When FeB-type ZrGe is calculated with HSEsol, the mean density of states in a window of roughly ±0.4 eV centred on EF is 0.233 states/eV per atom.
When an isolated sheet of hexagonal PbO [#186] (2 ML) is calculated with TASK (remark: doubtful), the ionisation energy is 4.33 eV.
We ran MACE-MPA-0 (machine-learned potential) on a neutral gallium monovacancy (V_Ga) (site 3 of 3) in monoclinic InGaPAs [#6] (24 atoms per supercell, pure elements as reference) and found that its E_f is 2.82 eV.
We ran r2SCAN+D3(BJ)-ATM on the (0 0 1) facet of cubic Al5S8 [#216] (14.7 Å thin film) and found that its E_vac − EF is 6.26 eV.
When the (1 0 0) facet of orthorhombic NiS2 [#58] (4.5 Å thin film) is calculated with r²SCAN, the mean density of states in a window of roughly ±0.2 eV centred on EF is 0.755 states/eV per atom.
When a (0001)-oriented film of Ta2WCo9 (thickness ≈ 12 Å, indexed as {111} in the underlying cubic cell, Ir substituted for the outermost Co) is calculated with r²SCAN, the mean density of states in a window of roughly ±0.2 eV centred on EF is 0.736 states/eV per atom.
When CaInGaF6 [P312] is calculated with HSE06 (remark: doubtful: it includes the strain energy of another functional's geometry), the formation enthalpy is -2.95 eV/atom.
When the (10-10) facet of trigonal CaZnO2 [#152] (11.0 Å thin film) is calculated with EV93, the CBM depth below vacuum is 2.08 eV.
We ran PBEsol on zinc replacing copper (Zn_Cu) in orthorhombic Mg4La2PtCu [#38] (sublattice concentration 1/4) and found that its mean density of states in a window of roughly ±0.4 eV centred on EF is 0.616 states/eV per atom.
When monoclinic ZrHfS3Te [#8] is calculated with r2SCAN+D3(BJ), the mean density of states in a window of roughly ±0.4 eV centred on EF is 0.165 states/eV per atom.
When orthorhombic Ta6Mo5Co [#71] is calculated with r²SCAN, the Debye temperature (elastic) is 357.2 K.
When hexagonal InBiSb [#194] is calculated with r²SCAN, the mean density of states in a window of roughly ±0.4 eV centred on EF is 0.511 states/eV per atom.
When the (0 1 0) facet of monoclinic Hg2Zn2S3Se [#8] (4.0 Å thin film) is calculated with WC, the ionisation energy is 5.83 eV.
We ran PBEsol on orthorhombic MnV5Co8Ga2 [#38] (remark: doubtful: it relaxed to a cell whose proportions differ from the given one's by over 8%) and found that its formation enthalpy is -0.20 eV/atom.
We ran r2SCAN+D3(BJ) on a neutral aluminum monovacancy (V_Al) (site 3 of 4) in rhombohedral In4Al4PAs7 [#160] (periodic cell with 48 atoms) (remark: doubtful: the moment doesn't fit the electron count, so bands are partly filled on this k-mesh) and found that its net spin magnetisation per cell is 0.875 Bohr magnetons and its highest spin magnetic moment among all atomic sites is 0.075 Bohr magnetons.
We ran LDA on zinc replacing aluminum (Zn_Al) (site 2 of 4) in trigonal Al2TeSe [#156] (sublattice concentration 1/16) (remark: doubtful: the moment doesn't fit the electron count, so bands are partly filled on this k-mesh) and found that its net spin magnetisation per cell is 0.533 Bohr magnetons and its highest spin magnetic moment among all atomic sites is 0.042 Bohr magnetons.
We ran r²SCAN on half-Heusler ScNiSb [#216] and found that its unit-cell parameter a is 6.084 Å. When it is measured, a = 6.076 Å (half-Heusler, MgAgAs type, 300 K, powder X-ray diffraction).
We ran PBEsol on a neutral nickel monovacancy (V_Ni) (14-fold site) in monoclinic YFe4Ni8 [#12] (26 atoms per supercell, pure elements as reference) (remark: doubtful: it relaxed to a cell whose proportions differ from the given one's by over 8%) and found that its E_f is 1.89 eV.
When the (1 0 0) facet of tetragonal EuZn2Sn2 [#129] (4.5 Å thin film) is calculated with PBEsol, the highest spin magnetic moment among all atomic sites is 6.829 Bohr magnetons.
We ran r²SCAN on the (11-20) facet of trigonal MgZnS2 [#156] (5.8 Å thin film) and found that its specific surface energy is 0.58 J m-2.
We ran r²SCAN on a neutral N interstitial in LaMnAl3 [Pm-3m] (40-atom cell) and found that its largest host-atom relaxation distance is 0.283 Å.
When a neutral calcium monovacancy (V_Ca) in tetragonal SrCaBi6 [#123] (periodic cell with 32 atoms) is calculated with r2SCAN+SOC (remark: doubtful), the mean density of states in a window of roughly ±0.4 eV centred on EF is 0.558 states/eV per atom.
We ran HSE06 on a neutral chlorine monovacancy (V_Cl) (site 2 of 2) in tetragonal Cs2NbOCl5 [#107] (periodic cell with 36 atoms) and found that its theoretical widest band gap in the vicinity of the Fermi level is 2.938 eV, its net spin magnetisation per cell is 1 Bohr magnetons and its highest spin magnetic moment among all atomic sites is 0.389 Bohr magnetons.
When tetragonal Ag3CuAl2 [#99] is calculated with HSEsol, the mean density of states in a window of roughly ±0.2 eV centred on EF is 0.195 states/eV per atom.
We ran SevenNet-l3i5 (machine-learned potential) on orthorhombic Ag3AuIn8 [#72] and found that its V/N is 23.5 Å³ per atom.
When As substituting for Si (site 2 of 2) in Ti4Pt4GeSi3 [I-42m] (1 in 6) is calculated with WC (remark: doubtful: it includes the strain energy of another functional's geometry), the substitutional energy is 1.12 eV.
When O substituting for Se in Sb2S2Se [R3m] (1 in 7) is calculated with HSE06+D3(BJ) (remark: doubtful: it includes the strain energy of another functional's geometry), the substitutional energy is -0.67 eV.
We ran r²SCAN on strontium replacing potassium (Sr_K) in cubic K2HfTaO6 [#225] (sublattice concentration 1/8) and found that its unit-cell parameter a is 8.134 Å, its average distance from the dopant site to its 12 nearest neighbors is 2.808 Å and its relative change in volume per atom is -0.264 %.
We ran r2SCAN+D3(BJ)-ATM+SOC on tetragonal MgZrPd2 [#123] and found that its mean density of states in a window of roughly ±0.4 eV centred on EF is 0.681 states/eV per atom.
When orthorhombic IrNi3Ge2 [#26] is calculated with r²SCAN, the unit-cell parameter a is 3.781 Å, the b-axis lattice constant is 7.212 Å and the c-axis length is 5.451 Å.
We ran HSEsol on the (11-20) facet of rhombohedral Y3Sc2 [#166] (6.8 Å thin film) and found that its mean density of states in a window of roughly ±0.2 eV centred on EF is 1.492 states/eV per atom.
We ran PBEsol on Ge substituting for C (site 3 of 7) in Ti3Si4C7 [R3m] (14.3% Ge) and found that its theoretical E_LUMO − E_HOMO is 0.000 eV.